DFT results

crystal; space group; case; theory; remark; result; expt.
trigonal barium metaniobate(01-12) slab; P-3; -; DFT-r2SCAN; -; surface energy 0.63 J/m²; -
Sr6LaPd17; R3m; neutral Pd vacancy; DFT-r2SCAN; -; change of the net moment by a vacancy 0.00 μB; -
tetragonal Ni3Ir2P3; I4/mmm; -; DFT-r2SCAN; -; volume 13.9 Å³ per atom; -
Mg3InTe4; Pm-3m; interstitial H; DFT-r2SCAN; -; "binding energy of one added H atom -1.41 eV; volume that one added H atom takes up 13.6 Å³"; -
orthorhombic ThIr2As; Cmcm; -; DFT-r2SCAN; -; formation energy -0.86 eV per atom; -
LiUN2; I41/amd; -; DFT-r2SCAN; -; formation energy -1.43 eV per atom; -
tetragonal LaAgTe2; P-421m; -; DFT-HSE06; -; computed band gap 1.64 eV; -
cubic Tm3Rh4Ge13(110) slab; Pm-3n; -; DFT-r2SCAN; -; surface energy 1.03 J/m²; -
monoclinic Hf12Ti35Ru; Pm; -; DFT-r2SCAN; -; computed band gap 0.00 eV; -
Sm3Co2Ge3; Cmcm; -; DFT-r2SCAN; -; volume 20.1 Å³ per atom; -
NH4Cu3W2S8; R3m; -; HSE06+D3; -; formation energy -0.34 eV per atom; -
B2 TiRu(221) slab; -; -; DFT-r2SCAN; -; surface energy 3.07 J/m²; -
tetragonal Hf2RuPb; P4/nmm; -; DFT-r2SCAN; -; net magnetic moment 0.00 μB per atom; -
antiperovskite Sr3GeO; Pnma; -; r2SCAN+rVV10; -; "density 4.59 g/cm³; energy above competing phases -22 meV/atom; cohesive energy 4.18 eV/atom"; -
AgZn2GaS4; I-42m; -; DFT-HSE06; -; "computed least direct gap 2.72 eV; computed band gap with spin-orbit coupling 2.72 eV"; -
MoIn32Sn15Te16; P-4; -; r2SCAN+rVV10; -; "density 5.50 g/cm³; energy above competing phases 91 meV/atom; cohesive energy 2.99 eV/atom; states at Fermi level 0.00 per eV per atom"; -
monoclinic TlTa2S4; P21/m; -; DFT-r2SCAN; -; volume 23.0 Å³ per atom; -
tetragonal Rb2CaMgH6; P4/mmm; -; DFT-r2SCAN; -; "density 2.50 g/cm³; energy above competing phases 28 meV/atom; cohesive energy 2.33 eV/atom"; -
tetragonal LaY3N4; P4/nmm; -; DFT-PBEsol; -; bulk modulus 129 GPa; -
defect stannite mercury thiogallate; -; -; DFT-r2SCAN; -; computed least direct gap 1.84 eV; HgGa2S4 (I-4): smallest direct gap = 2.84 eV
YNbO4; I41/amd; -; DFT-r2SCAN; -; volume 14.6 Å³ per atom; YNbO4 (C2/c): volume = 12.36 Å³/atom (diffraction)
orthorhombic Mg3(SO4)2(SeO4); Pnma; -; DFT-HSE06; -; computed band gap 6.25 eV; -
Mg3OsI8; P63mc; -; HSE06+D3; -; computed band gap 2.91 eV; -
BaPd4Al2Si2; P4/mmm; (112) surface; DFT-r2SCAN; -; work function 3.87 eV; -
monoclinic Mg9Zn2O10(OH)F; P2/m; -; r2SCAN+rVV10, without spin-orbit coupling, over all directions; -; mean electron effective mass 0.57 electron masses; -
monoclinic Ba4Ag2O(011) slab; P21/m; -; the study of adsorption in HSE06 (starting from r2SCAN's structures); -; "adsorption energy of H by HSE06 -0.52 eV; adsorption energy of CO by HSE06 -0.58 eV; adsorption energy of H less that of CO by HSE06 0.06 eV"; -
monoclinic HgPaF7; P21/m; -; r2SCAN+rVV10; -; computed least direct gap 4.28 eV; -
CoFeN; P4mm; interstitial H; DFT-r2SCAN; -; "binding energy of one added H atom -0.29 eV; volume that one added H atom takes up 0.1 Å³; change of the cell's net moment with one H atom added 0.10 μB; net moment lost on adding one H atom -0.10 μB"; -
rhombohedral Y6Ni23; R3m; -; DFT-r2SCAN; the magnetic order is undecided; "magnetisation 0.20 T; size of the spin polarisation at Fermi level 43 %; lead of parallel spins over the best other order 1 meV per magnetic atom"; -
orthorhombic Sc3Zr3Ni2; Amm2; species: H2 O2; DFT-r2SCAN; -; "energy given off on taking up H2 2.25 eV per molecule; mass that the first step takes up as H2 0.34 %; energy given off on taking up O2 12.86 eV per molecule; mass that the first step takes up as O2 4.0 %"; -
BaBi2O6; P-31m; -; DFT-HSE06; -; "computed least direct gap 2.88 eV; computed band gap with spin-orbit coupling 2.87 eV"; optical gap = 2.6 eV (diffuse reflectance), band gap = 2.6 eV (powder, 295 K, diffuse reflectance)
tetragonal copper ferrite; P4122; -; DFT-HSE06; -; computed band gap 2.94 eV; -